First-principles data

Task: estimate the PBEsol result for CdSiN2 (R3m) (+0.5% biaxial strain in the (0001) plane).
Answer: (0001) out-of-plane strain -0.263 %

Task: estimate the PBEsol result for HfLi<sub>8</sub>O<sub>6</sub> (R-3).
Answer: theoretical E<sub>g</sub> 5.36 eV

Task: estimate the PET-OMAD-S (machine-learned potential) result for As<sub>4</sub>Hg<sub>2</sub>InV (I-4).
Answer: bulk elastic modulus 61 GPa

Q: What does PBE+D2 give for Cu3SbTe4 (R3m) (at 1.5 GPa)?
A: The DOS near E<sub>F</sub> (about ±0.2 eV) is 0.563 states/eV per atom.

Task: estimate the PBE result for Pb<sub>3</sub>SSe<sub>2</sub> (Immm) (biaxial ε<sub>∥</sub> = +1.2%, (001) plane).
Answer: a 4.396 angstrom, unit-cell edge length b 6.230 angstrom, lattice parameter c 12.93 angstrom, ρ 7.610 g/cm3, average nearest-neighbor distance ⟨d<sub>NN</sub>⟩ 3.058 angstrom and shortest S–neighbor distance in the first coordination shell 3.022 angstrom

Task: estimate the MACE-MPA-0 (machine-learned potential) result for wurtzite HgTe (P63mc).
Answer: atomic volume 37.1 Å³ per atom
Measurements on HgTe (F-43m) find a volume of 33.70 Å³/atom (diffraction).

Task: estimate the PBEsol result for As<sub>2</sub>CdRu (R3m).
Answer: formation energy 0.27 eV per atom

Task: estimate the PBE result for Pb2ZrTiO6 (P4mm) (+0.75% uniaxial strain along [100]) (remark: doubtful).
Answer: hole eff. mass (directional harmonic avg.) 0.495 mₑ

Q: What does PBEsol give for Hf4C3N (Cmmm) (+3% uniaxial strain along [100], other dimensions held) (remark: doubtful)?
A: The energy difference ΔE with respect to the unstrained lattice is 16.89 meV/atom.

Task: estimate the PBE result for ordered Al<sub>0.75</sub>Ga<sub>0.25</sub>N (Pm-3m) (biaxial ε<sub>∥</sub> = +1.5%, (001) plane).
Answer: atomic volume 8.9 Å³ per atom

Task: estimate the PBE result for C<sub>3</sub>Fe<sub>17</sub>Tm<sub>2</sub> (R-3m).
Answer: atomic volume 12.0 Å³ per atom

Task: estimate the PBE result for ordered Sn<sub>0.25</sub>Si<sub>0.25</sub>Ge<sub>0.5</sub> (C2/m) (biaxial ε<sub>∥</sub> = +1%, (001) plane).
Answer: atomic volume 26.0 Å³ per atom